* ordered Mg₀.₅Zn₀.₅O (space group P3m1): rigid-ion Morse (force field) E − E(P4mm) 94.37 meV atom⁻¹
* tetragonal WO₃ (space group P4/nmm): DFT-PBEsol unit-cell parameter a 5.337 Å, c 3.914 Å, volumetric mass density 6.905 g/cm3, average nearest-neighbour interatomic distance 1.837 Å, shortest center-to-vertex distance in the O coordination polyhedron 1.772 Å, longest center-to-vertex distance in the O coordination polyhedron 1.901 Å [observed: a = 5.25, c = 3.915 Å (tetragonal, above 700 °C); WO3 (P21/c): density 7.16 g/cm³]
* Zr4Nb2C3N3 (space group P-3m1): PET-OMat-S (machine-learned potential) arithmetic mean of the Voigt and Reuss shear moduli 151.4 GPa, Young's modulus (Voigt–Reuss–Hill average) 377.0 GPa, C11 445.5 GPa, C12 140.2 GPa, C13 158.2 GPa, C33 412.2 GPa
* FeCo₂NiB₄ (space group Pm), -2% equibiaxial strain in (010): DFT-PBEsol (remark: doubtful: the gap is so narrow that the bands may be crossed or inverted) computed smallest valence-to-conduction band gap at the same k-point 0.414 eV
* FePd3B4 (space group Pm): DFT-PBEsol E_f -0.14 eV/atom
* TiSiO₄ (space group Cmmm): DFT-PBE volume per atom 9.4 Å³ per atom
* rock-salt YN (space group Fm3̄m), -1.6% equibiaxial strain in (001): PET-OMat-S (machine-learned potential) strain-induced change in total energy 8.512 meV atom⁻¹, average in-plane stress (tensile positive) -6.008 GPa
* CoPdPbBi (space group Amm2): DFT-PBE unit-cell parameter a 4.381 Å, b-axis length 3.597 Å, c 10.44 Å
* Rb₂KScF₆ (space group I4/m): SevenNet-l3i5 (machine-learned potential) volume per atom 19.1 Å³ per atom [observed: volume 18.27 Å³/atom (240 K, diffraction)]
* ordered InGa₀.₅Al₀.₅S₃ (space group P6̄m2): DFT (LDA) computed bandgap energy 0.22 eV
* CaF2-type NiSi₂: DFT (LDA) unit-cell parameter a 5.351 Å, volumetric mass density 4.980 g/cm3, average nearest-neighbour interatomic distance 2.317 Å, shortest center-to-vertex distance in the Si coordination polyhedron 2.317 Å, longest center-to-vertex distance in the Si coordination polyhedron 2.317 Å [observed: a = 5.407 Å (bulk), density 4.803 g/cm³ (cubic)]
* rutile-type ZrO₂: DFT-PBEsol E − E(P21/c) 76.01 meV atom⁻¹